{"compound": "HfSn2C3", "space_group": "P3m1", "method": "rev-vdW-DF2", "atomic volume [Å^3/atom]": 16.3}
{"compound": "Ti2SnSe6", "space_group": "P-3m1", "method": "r²SCAN+rVV10+SOC", "atomic volume [Å^3/atom]": 23.6}
{"compound": "Ba2CaMgZn2Se6", "space_group": "C2/m", "method": "SOGGA", "atomic volume [Å^3/atom]": 25.0}
{"compound": "Tl2BaPtO4", "space_group": "I-4m2", "method": "MACE-MPA-0 (machine-learned potential)", "atomic volume [Å^3/atom]": 18.9}
{"compound": "S", "space_group": "Cmme", "method": "HSE06+D3", "atomic volume [Å^3/atom]": 26.2, "observed": "S (Fddd): volume = 25.76 Å³/atom (298 K, diffraction)"}
{"compound": "Sc2S3", "space_group": "Fddd", "method": "r2SCAN", "atomic volume [Å^3/atom]": 21.4}
{"compound": "V4Ni", "space_group": "C2/m", "system": "+3% biaxial strain in the (001) plane", "method": "PBEsol", "atomic volume [Å^3/atom]": 12.7}
{"compound": "Mg2CdZnTe2Se2", "space_group": "Pmm2", "method": "PBEsol", "atomic volume [Å^3/atom]": 28.7}
{"compound": "CaMgSn2O6", "space_group": "R3", "method": "rigid-ion Morse (force field)", "atomic volume [Å^3/atom]": 12.4}
{"compound": "HfTi5C3N3", "space_group": "P4mm", "method": "HSE06", "atomic volume [Å^3/atom]": 10.1}
{"compound": "Sc3Ir2Sn3", "space_group": "P-62m", "method": "r2SCAN", "atomic volume [Å^3/atom]": 19.8}
{"compound": "Sr3V2O8", "space_group": "R-3m", "method": "r2SCAN", "atomic volume [Å^3/atom]": 14.1, "observed": "volume = 14.10 Å³/atom (diffraction)"}
{"compound": "C40 VSi2", "method": "PET-MAD-S 1.6 (machine-learned potential)", "atomic volume [Å^3/atom]": 12.4, "observed": "volume = 12.82 Å³/atom (diffraction)"}
{"compound": "TiNbCSi", "space_group": "Pmm2", "method": "HSE06", "atomic volume [Å^3/atom]": 13.8}
{"compound": "Ba4Sn2SeS7", "space_group": "P1", "method": "PBEsol", "atomic volume [Å^3/atom]": 29.3}
{"compound": "LiRbK2OI2", "space_group": "I4mm", "method": "SCAN+rVV10", "atomic volume [Å^3/atom]": 33.1}